First-principles data

Q: What does RS-DDH give for Rb₂PbCl₄ (C2/m)?
A: The computed Eg (direct) is 5.702 eV.

Q: What does r2SCAN give for PtRu5Al6 (Cmmm)?
A: The lattice parameter a is 4.220 Å, the lattice constant b is 12.66 Å, the cell parameter along the c axis is 5.992 Å, the density is 8.944 g/cm3 and the mean NN distance is 2.563 Å.

Task: estimate the HSE06 result for Ag2AsOF5 (Imm2) (+1% biaxial strain in the (001) plane).
Answer: computed E_gap 3.31 eV

Q: What does r2SCAN give for Ba₂InMnO₅ (Ima2)?
A: The magnetic moment per atom is 0.44 Bohr magnetons per atom.

Task: estimate the LDA result for a two-dimensional (2D) nanosheet of B₂NSb (in-plane strain: +1.5%, biaxial).
Answer: IP 4.77 eV

Task: estimate the rSCAN result for CoNi₂Si₂ (I4/mmm) (constrained to the WNi₂Si₂ lattice).
Answer: magnetic moment per atom 0.42 Bohr magnetons per atom

Q: What does PBEsol give for Mn₂Hg₅Ga (Pbam) (remark: not the ground state)?
A: The magnetic moment per atom is 0.00 Bohr magnetons per atom.

Task: estimate the HSE06+D3 result for CF₄ phase II (at 3 GPa).
Answer: computed Eg (direct) 12.52 eV

Q: What does rev-vdW-DF2 give for Ga7AlTe2Se6 (P3m1) (-2% uniaxial strain along [1-100])?
A: The cell volume per atom is 26.0 Å³ per atom.

Experiment gives Sr (Fm-3m) a volume of 56.32 Å³/atom (diffraction).
Q: What does PBEsol give for bcc Sr?
A: The cell volume per atom is 51.1 Å³ per atom.

Q: What does WC give for TlCuSe (P6₃/mmc)?
A: The cell volume per atom is 23.3 Å³ per atom.

Q: What does BLYP+D3(BJ) give for Cu₄Zn₂SiGeS₄Te₄ (Amm2)?
A: The computed E_gap is 0.00 eV.

Q: What does r²SCAN0+SOC give for CsZnP (P6̄m2)?
A: The cell volume per atom is 28.2 Å³ per atom.

Task: estimate the WC result for Hf₄Ru₃Co (Pmmm).
Answer: DOS within ~0.2 eV of EF 0.530 states/eV per atom, electron spin polarization in an energy window around EF 24.82 % and max. atomic spin moment ms 0.611 Bohr magnetons

Task: estimate the rev-vdW-DF2 result for Pb₃SnS₄ (Pmm2).
Answer: distance from Sn to its farthest first-shell neighbor 3.238 Å

Task: estimate the DD-RSH-CAM result for BiBr₂I (C2/m).
Answer: computed E_gap 3.87 eV